{"formula": "AgGaO2", "sg": "C2/m, #12", "xc": "HSE06 hybrid DFT", "calculated electronic band gap [eV]": 2.03, "expt.": "AgGaO2 (α, delafossite, R-3m): band gap = 2.38 eV"}
{"formula": "SrP6", "sg": "Fddd", "xc": "r2SCAN meta-GGA", "calculated electronic band gap [eV]": 0.00}
{"formula": "TiNb2Fe2Pd", "sg": "I4mm, #107", "xc": "HSEsol", "calculated electronic band gap [eV]": 0.00}
{"formula": "CaAl2SeTe3", "sg": "P1", "xc": "HISS+SOC", "remark": "doubtful: the cells may differ in a second way, such as a distortion that only some of them made, so their differences needn't come from the stated change", "calculated electronic band gap [eV]": 3.54}
{"formula": "Al4NP3", "sg": "P-4m2, #115", "xc": "evGW@r²SCAN", "calculated electronic band gap [eV]": 2.29}
{"formula": "LaAg2Al3", "sg": "P6/mmm, #191", "case": "on the lattice of LaPd2Al3", "xc": "HSE06 hybrid DFT", "calculated electronic band gap [eV]": 0.00}
{"formula": "AgAu2Cu2", "sg": "C2/m, #12", "xc": "OFR2", "calculated electronic band gap [eV]": 0.00}
{"formula": "TiRuTe", "sg": "F-43m, #216", "xc": "r2SCAN meta-GGA", "calculated electronic band gap [eV]": 1.02}
{"formula": "AgNS3", "sg": "R3m, #160", "xc": "DFT (PBEsol)", "calculated electronic band gap [eV]": 0.00}
{"formula": "BiSBr", "sg": "P3m1, #156", "xc": "Hartree-Fock", "calculated electronic band gap [eV]": 7.50, "expt.": "BiSBr (Pnma): optical gap = 1.96 eV (optical absorption)"}
{"formula": "CaSnS2", "sg": "P4/mmm, #123", "case": "-3% biaxial strain in the (001) plane", "xc": "B3LYP", "remark": "doubtful", "calculated electronic band gap [eV]": 0.88}
{"formula": "CsNaOsO4", "sg": "I-4, #82", "xc": "DD-RSH-CAM", "calculated electronic band gap [eV]": 5.31}
{"formula": "In3BN2As2", "sg": "Cm, #8", "case": "on the lattice of Ga3BN2As2", "xc": "HSE06 hybrid DFT", "calculated electronic band gap [eV]": 0.00}
{"formula": "CdHfF6", "sg": "Fm-3m, #225", "case": "on the lattice of ZnHfF6", "xc": "DFT (PBEsol)", "remark": "doubtful: two programs disagree under PBEsol", "calculated electronic band gap [eV]": 5.76}
{"formula": "ferroelectric LiNbO3", "xc": "DFT (PBEsol)", "calculated electronic band gap [eV]": 3.46, "expt.": "band gap = 4.0 eV (approximate)"}
{"formula": "Ag2ScBO4", "sg": "I-4, #82", "xc": "DD-RSH-CAM", "calculated electronic band gap [eV]": 3.53}
{"formula": "NbVF6", "sg": "I4/mmm, #139", "case": "+4.5% biaxial strain in the (001) plane", "xc": "WC", "calculated electronic band gap [eV]": 0.00}
{"formula": "GaAl3P2Bi2", "sg": "R3m, #160", "case": "-1.5% biaxial strain in the (0001) plane", "xc": "HSE03", "calculated electronic band gap [eV]": 0.00}
{"formula": "AgHg2InS4", "sg": "I-42m, #121", "xc": "WC", "calculated electronic band gap [eV]": 0.00}
{"formula": "rutile IrO2", "case": "-2% uniaxial strain along [110]", "xc": "r2SCAN meta-GGA", "calculated electronic band gap [eV]": 0.00, "expt.": "unstrained IrO2 (rutile, P42/mnm): band gap = 0 eV (metallic, no gap)"}
{"formula": "BaZnO2", "sg": "P3_121, #152", "case": "-1.2% uniaxial strain along [0001]", "xc": "r²SCAN+SOC", "calculated electronic band gap [eV]": 2.89}
{"formula": "NbVAu2", "sg": "P4/mmm", "case": "-1.5% biaxial strain in the (110) plane", "xc": "HSE03", "calculated electronic band gap [eV]": 0.00}
{"formula": "MgInAl", "sg": "Imma, #74", "xc": "HSE06 hybrid DFT", "calculated electronic band gap [eV]": 0.00}
{"formula": "La2BiO2", "sg": "I4/mmm", "case": "-1.6% biaxial strain in the (001) plane", "xc": "r2SCAN meta-GGA", "calculated electronic band gap [eV]": 0.00}
{"formula": "In2Al5As6Sb", "sg": "R3m", "case": "-2.25% biaxial strain in the (0001) plane", "xc": "sX-LDA", "calculated electronic band gap [eV]": 0.00}
{"formula": "Al2AsSb", "sg": "I-42d, #122", "case": "+2.4% biaxial strain in the (001) plane, other dimensions held", "xc": "DFT (PBEsol)", "calculated electronic band gap [eV]": 1.10}
{"formula": "CsAlF4", "sg": "P4/mmm, #123", "case": "on the lattice of RbAlF4", "xc": "DD-PBE0", "calculated electronic band gap [eV]": 12.74}
{"formula": "ZnSnAs2", "sg": "I-42d, #122", "case": "on the lattice of ZnSnP2", "xc": "HSE06 hybrid DFT", "calculated electronic band gap [eV]": 1.29, "expt.": "unstrained ZnSnAs2 (chalcopyrite, I-42d): band gap = 0.73 eV (300 K)"}
{"formula": "chalcopyrite AgInTe2", "xc": "HSE06 hybrid DFT", "calculated electronic band gap [eV]": 0.99, "expt.": "band gap = 0.96 eV"}
{"formula": "Si2Te", "sg": "Cmcm, #63", "case": "at 2 GPa", "xc": "HSE06 hybrid DFT", "calculated electronic band gap [eV]": 0.00}
{"formula": "RbScF2Br2", "sg": "P4/mmm", "xc": "HSE06 hybrid DFT", "calculated electronic band gap [eV]": 5.06}
{"formula": "Ti3InB", "sg": "Pm-3m", "xc": "HSE12", "calculated electronic band gap [eV]": 0.00}